ordered Cd$_{0.5}$Hg$_{0.5}$Te (P3m1), (11$\bar{2}$0) surface, 4.6 Å thick film by hybrid DFT (HSE06) => E$_{vac}$ − E$_{VBM}$ 5.86 eV
ordered In$_{0.25}$Ga$_{0.25}$Al$_{0.5}$N (I$\bar{4}$), (100) surface, 9.2 Å thick film by DFT (PBE) => E$_{vac}$ − E$_{VBM}$ 4.75 eV
zinc-blende GaP (F$\bar{4}$3m), (110) surface, 15.4 Å thick film by HSE06@PBE => E$_{vac}$ − E$_{VBM}$ 5.74 eV [measured: ionisation energy 5.95 eV ((110) face)]
rutile O$_2$Sn, (001) surface, 4.8 Å thick film by revTPSS => E$_{vac}$ − E$_{VBM}$ 6.20 eV [measured: O2Sn (P42/mnm): ionisation energy 7.9 eV]
ordered Ga$_{0.5}$Al$_{0.5}$Sb (R3m), (11$\bar{2}$0) surface, 8.8 Å thick film by DFT (PBE) => E$_{vac}$ − E$_{VBM}$ 4.72 eV
WAlN2 (P3m1), (11-20) surface, 5.9 Å film by rSCAN => E$_{vac}$ − E$_{VBM}$ 3.93 eV
In3AlGa2S3Se3, sheet by DFT (PBEsol) (remark: doubtful) => E$_{vac}$ − E$_{VBM}$ 5.59 eV
ordered Si$_{1.5}$Ge$_{0.5}$C (C2), (100) surface, 5.0 Å thick film by DFT (PBEsol) => E$_{vac}$ − E$_{VBM}$ 4.35 eV
ordered Sc$_{0.5}$Ga$_{0.25}$Al$_{0.25}$N (P3m1), (11$\bar{2}$0) surface, 8.3 Å thick film by DFT (PBEsol) => E$_{vac}$ − E$_{VBM}$ 4.43 eV
Br$_2$Pb (P6$_3$mc), ultrathin sheet, 4-layer slab by rev-vdW-DF2 (remark: doubtful) => E$_{vac}$ − E$_{VBM}$ 6.99 eV
ordered Sn$_{0.5}$Si$_{0.5}$O$_2$ (C222$_1$), (110) surface, 10.2 Å thick film by PBE+D3 => E$_{vac}$ − E$_{VBM}$ 8.58 eV
BeZnSnGeP4 (I-4), (100) surface, 13.5 Å film by DFT (PBEsol) => E$_{vac}$ − E$_{VBM}$ 5.01 eV
wurtzite CSn, (11$\bar{2}$0) surface, d$_{slab}$ = 7.1 Å, hydrogen termination by DFT (PBEsol) => E$_{vac}$ − E$_{VBM}$ 4.75 eV
MgN$_2$Sn (P3m1), (11$\bar{2}$0) surface, 8.6 Å thick film by DFT (PBE) => E$_{vac}$ − E$_{VBM}$ 5.04 eV
PbS$_2$Sn (Amm2), (010) surface, 6.2 Å thick film by HSE06@PBE => E$_{vac}$ − E$_{VBM}$ 5.14 eV
O$_4$ScTa (Cmmm), (100) surface, 13.3 Å thick film by PBE0 => E$_{vac}$ − E$_{VBM}$ 8.17 eV